Computed values

CrB-type niobium monoboride / rVV10 / atomic volume: 12 Å³/atom [measured: volume = 11.39 Å³/atom (diffraction)]
CeRhIn5 (P4/mmm) / LAK / atomic volume: 25 Å³/atom
BaO11V6 (P63/mmc) / DFT (r2SCAN) / atomic volume: 11 Å³/atom
cubic Laves phase Co2Sc / PET-OMat (a learned potential that was trained on PBE), at its own relaxed structure and not DFT's / atomic volume: 14 Å³/atom [measured: volume = 13.63 Å³/atom (diffraction)]
cubic gallium nitride / DFT (PBE) / atomic volume: 12 Å³/atom [measured: GaN (P63mc): volume = 11.52 Å³/atom (diffraction)]
L12 Pd3Sn / DFT (PBEsol) / atomic volume: 16 Å³/atom [measured: volume = 15.61 Å³/atom (diffraction)]
hexagonal yttrium disilicide / revTPSS / atomic volume: 19 Å³/atom [measured: volume = 17.71 Å³/atom (diffraction)]
B6LaNi12 (Cmc21) / DFT (PBEsol) / atomic volume: 10 Å³/atom [measured: volume = 10.37 Å³/atom (diffraction)]